Task: estimate the HSEsol result for CsICl6 (R-3m).
Answer: computed direct band gap 3.079 eV

Q: What does HSE06 give for the (100) face of V2InYO8 (I-4m2) (3.5 Å thick film)?
A: The computed direct band gap is 3.824 eV.

Q: What does HISS give for the (001) face of ScNaGe2O6 (C2/c) (10.7 Å thick film)?
A: The computed direct band gap is 4.324 eV.

Task: estimate the HSE03 result for the (100) surface of Cs2PdHgCl6 (I4/mmm) (3.7 Å film).
Answer: computed direct band gap 2.853 eV

Task: estimate the HISS result for the (010) face of Lu2Si2O7 (P21/c) (10.6 Å thick film).
Answer: computed direct band gap 6.527 eV
In the lab, bulk Lu2Si2O7 (C2/m) shows an optical gap of 7.15 eV (10 K, exciton peak in synchrotron VUV luminescence excitation).

Q: What does r2SCAN give for the (010) face of CoNbP (Pnma) (7.1 Å thick film) (remark: doubtful: the gap is so narrow that the bands may be crossed or inverted)?
A: The computed direct band gap is 0.074 eV.

Q: What does HSE06 give for a (100) slab of Zn2BeTe3 (approximately 8 Å thick, {110} in cubic notation, with oxygen replacing the outermost tellurium)?
A: The computed direct band gap is 2.011 eV.

Q: What does r2SCAN give for LiF2H (R-3m)?
A: The computed direct band gap is 9.450 eV.

Q: What does r2SCAN give for the (110) face of AlGaNP (Pmc21) (9.1 Å thick film)?
A: The computed direct band gap is 1.887 eV.

Task: estimate the HISS result for In3Al2As4Sb (Imm2).
Answer: computed direct band gap 1.219 eV and hole eff. mass (directional harmonic avg.) 0.173 mₑ

Task: estimate the HSE06 result for the (001) surface of Sr5Se4Te (I4/m) (12.6 Å film).
Answer: computed direct band gap 3.023 eV

Task: estimate the HSE06 result for Sn2SrTe3 (P-3m1).
Answer: computed direct band gap 1.057 eV

Q: What does rev-vdW-DF2 give for a two-dimensional structure of ZrTeSe4 (C2/m) (number of layers: 1)?
A: The computed direct band gap is 1.058 eV.

Q: What does sX-LDA give for the (010) surface of Pb4SSeTe2 (Cm) (8.8 Å film)?
A: The computed direct band gap is 1.218 eV.

Task: estimate the HSE06 result for a (11-20) slab of InScS2 (about 7 Å thick, orientation given in the ordered crystal's axes, with selenium in place of the outermost sulfur).
Answer: computed direct band gap 1.891 eV

Q: What does HSEsol give for Pb4GeTe5 (I4)?
A: The computed direct band gap is 1.224 eV.